DFT results

Formula & Space group & Method & Remark & Result & observed \\
\hline
CrSi2 & P4/mmm & r2SCAN & not the ground state & bulk modulus 161 GPa & CrSi2 (P6222): bulk modulus = 172 GPa (single crystal) \\
CdSn3Se2Te2 & R3m & SevenNet-0 (machine-learned potential) & - & elastic constant C11 46.71 GPa; elastic constant C12 37.14 GPa; elastic constant C13 24.38 GPa; elastic constant C33 37.43 GPa; elastic constant C44 7.04 GPa & - \\